| formula | space group | case | expt. | functional | remark | result |
|---|---|---|---|---|---|---|
| Cd2SSe | P3m1 | - | - | PBE+D3 | - | lowest optical phonon at the zone centre (negative if imaginary) 35.14 cm⁻¹ |
| GdYH₂O₄ | Pm, No. 6 | - | - | MACE-MPA-0 (machine-learned potential) | - | formation energy -2.78 eV/atom |
| Mg2GeSiN4 | Pc | +0.75% uniaxial strain along [010] | - | PBE | - | longest distance from Mg to its first shell of neighbours 2.128 Å; mean transverse strain -0.193 % |
| LiMnAs | P4/nmm, No. 129 | - | - | PBEsol | - | magnetic moment 0.00 μB/atom |
| LiCuB₂C₂ | P3̄m1, No. 164 | - | - | PBEsol | - | volume 7.8 Å³/atom |
| simple cubic Si | - | external pressure of 10 GPa | Si (Fd-3m) at ambient pressure: volume 20.02 Å³/atom (298 K, diffraction) | r2SCAN | - | volume 14.9 Å³/atom |
| ZrTiP₂Cl₂ | - | atomically thin sheet | - | HSE06 | doubtful | ionization potential 6.99 eV |
| MnSe | I4̄m2, No. 119 | (110) plane strained biaxially by -2.4% | - | WC | - | magnetic moment 0.00 μB/atom |
| B2 CoSi | - | - | - | PET-OMat-S (machine-learned potential) | - | volume 10.8 Å³/atom |
| ZnSnN₂ | P3m1, No. 156 | in the unit cell of ZnGeN₂ | - | PBE | - | lowest optical phonon at the zone centre (negative if imaginary) 63.76 cm⁻¹ |
| V₂Al₅ | P4/mbm, No. 127 | (001) plane strained biaxially by +1% | - | PBE | - | density of states within about 0.4 eV of the Fermi level 0.613 states/eV per atom |
| Ba₃Hf₂TiO₉ | P4/mmm, No. 123 | - | - | MACE-MPA-0 (machine-learned potential) | - | formation energy -3.42 eV/atom |
| PdCo₁₁ | Pmm2, No. 25 | external pressure of 10 GPa | - | PBEsol | - | volume 10.3 Å³/atom |
| Cu₃Au₅ | I4/mmm, No. 139 | - | - | MACE-MPA-0 (machine-learned potential) | - | volume 16.0 Å³/atom |
| GeSi₂N₄ | P2₁/m, No. 11 | (001) plane strained biaxially by +1.5% | - | PBEsol | - | lattice constant a 7.858 Å; lattice constant b 3.009 Å; lattice constant c 7.734 Å; density 3.887 g/cm³; mean distance to the nearest neighbour 1.755 Å; shortest distance from Ge to its first shell of neighbours 1.825 Å |
| HfTi3 | P4/mmm | +6.75% shear strain between [110] and [001] | - | BLYP | - | density of states within about 0.2 eV of the Fermi level 1.847 states/eV per atom; energy relative to the unstrained cell 13.33 meV/atom; shear stress 3.268 GPa |
| EuNb₂O₆ | P4/mmm, No. 123 | -1% uniaxial deformation along [001] | - | PBEsol | doubtful | density of states within about 0.2 eV of the Fermi level 0.567 states/eV per atom; spin polarisation near the Fermi level 78.53 % |
| Ge₄SSe₂Te | Pm, No. 6 | ε = +4.5% along [001], all other strain components zero | - | PBEsol | - | electron effective mass 0.29 m_e |
| face-centered cubic Ag | - | - | bulk modulus 103.6 GPa | LDA | - | bulk modulus 139 GPa |
| YPt₂InBi | P4/nmm, No. 129 | - | - | PBEsol | - | formation energy -0.51 eV/atom |
| Ta₂RuN₃ | P6̄2m, No. 189 | - | - | r2SCAN | - | computed band gap 0.00 eV |
| rock-salt HfC | - | -1% uniaxial deformation along [001] | - | PBE | - | lowest optical phonon at the zone centre (negative if imaginary) 420.0 cm⁻¹ |
| AuBi2 | Fm-3m | on the lattice of AuIn2 | - | PBE+D3(BJ) | - | density of states within about 0.2 eV of the Fermi level 0.224 states/eV per atom; mean Fermi velocity 14.37 10⁵ m/s |
| Pt2IrNiSi4 | Pm | +1.5% uniaxial strain along [001] | - | LDA | - | density of states within about 0.2 eV of the Fermi level 0.259 states/eV per atom |